rigid-ion Morse (force field) run on Ba₂ZrTiO₆ (P4/mmm), [001] axis strained uniaxially by +2% finished: volume = 14 Å³ per atom
PBEsol run on CdSnSTe (P3m1) finished: volume = 32 Å³ per atom
rigid-ion Morse (force field) run on Ba3ZrTi2O9 (Pmm2) (remark: doubtful) finished: volume = 14 Å³ per atom
PET-OMat-S (machine-learned potential) run on Ti₂AlN₃ (P3̄m1) finished: volume = 9 Å³ per atom
r2SCAN run on Mg₂AuGe (F4̄3m) finished: volume = 18 Å³ per atom
PET-OMAD-S (machine-learned potential) run on fluorite-type PtAl2 (Fm-3m), +1% biaxial strain in the (001) plane finished: volume = 17 Å³ per atom [measured: unstrained PtAl2 (Fm-3m): volume 17.20 Å³/atom (diffraction)]
optB88-vdW run on Ta₄NbC₅ (I4/mmm) finished: volume = 11 Å³ per atom
PET-OMat-S (machine-learned potential) run on In3GaAs2Sb2 (R3m), +1% uniaxial strain along [11-20] finished: volume = 32 Å³ per atom
PBEsol run on Na₉Sn₄ (Cmcm) finished: volume = 28 Å³ per atom [measured: volume 28.99 Å³/atom (diffraction)]
CHGNet 0.3.0 (machine-learned potential) run on Nb₅Si₃ (I4/mcm), biaxial ε∥ = +1%, (001) plane finished: volume = 16 Å³ per atom [measured: unstrained Nb5Si3 (I4/mcm): volume 16.03 Å³/atom (diffraction)]
PET-OMAD-S (machine-learned potential) run on cubic Laves phase LaNi₂, biaxial ε∥ = -4.5%, (001) plane finished: volume = 15 Å³ per atom [measured: unstrained LaNi2 (Fd-3m): volume 16.80 Å³/atom (diffraction)]
PBEsol run on Sn₃Ge₃Si₂ (P3m1), biaxial ε∥ = +1%, (112̄0) plane finished: volume = 27 Å³ per atom
PBEsol run on Hf₂Zr₃TiN₆ (Cm), biaxial ε∥ = +0.5%, (001) plane finished: volume = 11 Å³ per atom
r2SCAN run on Sn₂STe (P4/mmm), under an applied pressure of 2 GPa finished: volume = 28 Å³ per atom
PBE run on Cd₄As₂S (P3m1), biaxial ε∥ = -1%, (0001) plane finished: volume = 30 Å³ per atom
rev-vdW-DF2 run on anatase TiO2 (I41/amd), +2.4% uniaxial strain along [001] finished: volume = 12 Å³ per atom [measured: unstrained TiO2 (I41/amd): volume 11.17 Å³/atom (diffraction)]
vdW-DF-cx run on WReSe₄ (P2₁/m), under an applied pressure of 6 GPa finished: volume = 19 Å³ per atom
PBE+D3(BJ) run on TaReSe₃Te (P3m1), under an applied pressure of 3 GPa finished: volume = 20 Å³ per atom
PET-MAD-S 1.6+D3(BJ) (machine-learned potential) run on AlPS₄ (P4̄2c), biaxial ε∥ = +0.8%, (001) plane finished: volume = 24 Å³ per atom [measured: unstrained AlPS4 (P222): volume 23.99 Å³/atom (diffraction)]
r2SCAN run on H₄NF (P6₃mc), biaxial ε∥ = +0.5%, (0001) plane finished: volume = 10 Å³ per atom [measured: unstrained H4NF (P63mc): volume 10.17 Å³/atom (diffraction)]
PET-OMAD-S (machine-learned potential) run on CuGaI₄ (I4̄), biaxial ε∥ = +2.25%, (001) plane finished: volume = 36 Å³ per atom [measured: unstrained CuGaI4 (I-4): volume 35.91 Å³/atom (diffraction)]
PBEsol run on HfZr₂N₃ (P6̄m2), biaxial ε∥ = +1%, (0001) plane finished: volume = 12 Å³ per atom
RPBE run on La4O4SSe (P2/m), +3.6% biaxial strain in the (001) plane finished: volume = 22 Å³ per atom
PBEsol run on Ni4ZnAl3 (P4/mmm) finished: volume = 12 Å³ per atom
PBE run on Hg₅ZnSSe₅ (Pm) finished: volume = 29 Å³ per atom
PET-MAD-S 1.6 (machine-learned potential) run on Hf2Mo3SiCN3 (Imm2) finished: volume = 13 Å³ per atom
PBEsol run on WC-type WN, [11̄00] axis strained uniaxially by -1% finished: volume = 10 Å³ per atom [measured: unstrained WN (P-6m2): volume 10.23 Å³/atom (diffraction)]
r2SCAN run on LuTaO₄ (Imm2) finished: volume = 13 Å³ per atom [measured: LuTaO4 (P2/c): volume 11.92 Å³/atom (diffraction)]
PBEsol run on Pt2Ni2SiGe3 (Pm) finished: volume = 14 Å³ per atom
PBE run on S (P3121) (remark: doubtful) finished: volume = 34 Å³ per atom [measured: S (Fddd): volume 25.32 Å³/atom (diffraction)]
LDA run on perovskite KCoF₃ (remark: not the ground state) finished: volume = 12 Å³ per atom [measured: volume 13.49 Å³/atom (diffraction)]
PBEsol run on Ga₄As₃Bi (Pmm2), biaxial ε∥ = -1.5%, (001) plane finished: volume = 24 Å³ per atom